trigonal Pb₂H₂O₂ClBr (P3m1) | DFT-PBEsol | elastic constant C13 30.53 GPa | elastic constant C33 70.19 GPa | elastic constant C44 11.41 GPa | Poisson's ratio (Hill average) 0.368 | longitudinal speed of sound in a polycrystal 3.082 km/s | transverse speed of sound in a polycrystal 1.408 km/s
MnP-type WP (Pnma), +3% biaxial strain in the (001) plane | vdW-DF3-opt2 | volume 15 Å³/atom [lab value: unstrained WP (Pnma): volume 14.39 Å³/atom (diffraction)]
LaLuAg2Cu2Zn6 (Imm2), +1.6% biaxial strain in the (010) plane, other dimensions held | HSEsol | density of states within about 0.4 eV of the Fermi level 0.403 states/eV per atom | energy relative to the unstrained cell 5.482 meV/atom | mean in-plane stress, positive in tension 3.027 GPa
orthorhombic Sc₂YLaSb₂ (Imma) | DFT (LDA) (remark: doubtful: it includes the strain energy of another functional's geometry) | energy of mixing from YScSb and LaScSb in the P4/nmm structure 20.84 meV/atom
chalcopyrite AlCuSe₂ | hybrid DFT (HSE06) | calculated band gap 2.3 eV [lab value: band gap 2.7 eV (chalcopyrite, 298 K)]
orthorhombic Sn₂HfGeO₈ (Cmm2) | r2SCAN+D3(BJ) | hole mass (harmonic mean over directions) 1.627 m_e
marcasite FeS₂ (Pnnm) | WC | volume 13 Å³/atom [lab value: volume 13.61 Å³/atom (diffraction)]
monoclinic AlGaBSbP₂ (C2) | DFT-PBEsol | bulk modulus 86 GPa
monoclinic Ag₂Cu₂Ni (Cm) | DFT-PBEsol | volume 13 Å³/atom
orthorhombic VZr₂C₃ (Immm) | DFT-PBEsol | longitudinal speed of sound in a polycrystal 8.620 km/s | transverse speed of sound in a polycrystal 5.169 km/s | elastic Debye temperature 756.2 K
orthorhombic CrMo₃ (Immm), +1% biaxial strain parallel to (001) | DFT-PBEsol (remark: without LO-TO splitting) | highest zone-center phonon 285 cm-1
cubic CuNiTe (F4̄3m) | hybrid DFT (HSE06) (remark: without LO-TO splitting) | highest zone-center phonon 217 cm-1